According to r2SCAN+U, Li7CuFe2O10 (lithium copper iron oxide) (P-1) has a calculated E_g^dir of 1.47 eV.
According to r²SCAN, GdReN3 (gadolinium rhenium nitride) (P63/mmc) has an average volume per atom of 13.1 Å³/atom.
At the HSE level, Na3GaTeO6 (C2) shows a calculated E_g^dir of 4.60 eV.
At the GGA-PBE level, cubic Laves phase LuCo2 shows a calculated E_g of 0.00 eV. Experiment gives LuCo2 (Fd-3m) a band gap of 0 eV (a metal, no gap).
At the r2SCAN+U level, KNa2FeF6 (potassium sodium iron fluoride) (Fm-3m) (remark: the magnetic order is undecided) shows a net magnetization of 0.00 Bohr magnetons per atom.
According to r²SCAN, orthorhombic distrontium silicide (element: H) has an average binding energy per inserted H atom of 0.19 eV.
At the r²SCAN level, TiRuTe (F-43m) shows a net magnetization of 0.00 Bohr magnetons per atom.
At the GGA-PBE level, Ti3Co5Ga3 (P3m1) shows a net magnetization of 0.00 Bohr magnetons per atom.
At the GGA-PBEsol level, M'-LuTaO4 (P2/c) shows an average volume per atom of 11.7 Å³/atom. Experiment gives it a volume of 11.92 Å³/atom (diffraction).
At the G₀W₀@r2SCAN level, ordered InAs0.25P0.75 (I-42m) (gap: G0W0, wavelength: 589, thickness: 500) shows a calculated G0W0 band gap used for the scissor correction of the spectrum of 1.10 eV.
According to r2SCAN+D4, ordered Cl2BrO (C2/m) has a formation energy per atom of 0.13 eV per atom.
At the r²SCAN level, LiMnCrCl6 (R3) shows a ρ of 2.81 g/cc and an energy of cohesion of 3.44 eV per atom.
At the r²SCAN level, CeMo2Si2C (P4/mmm) shows a formation energy per atom of -0.54 eV per atom.
According to r2SCAN+D4, CP2O3NF3 (P1) has a formation energy per atom of -1.76 eV per atom.
According to r²SCAN, BeW2O7 (beryllium tungsten oxide) (R3) has a ρ of 4.83 g/cc, an energy above the convex hull of competing phases of 45 meV atom⁻¹ and an energy of cohesion of 6.36 eV per atom.
According to r²SCAN, KTiSe2 (potassium titanium selenide) (R-3m) has a formation energy per atom of -1.42 eV per atom.